GaZn<sub>2</sub>Ti<sub>3</sub> (space group P4/mmm) | PBEsol+SOC | density of states within about 0.2 eV of the Fermi energy 0.984 states/eV per atom
TiNi martensite | LDA | mean atomic volume 12.8 Å^3/atom [expt.: volume = 13.68 Å³/atom (diffraction)]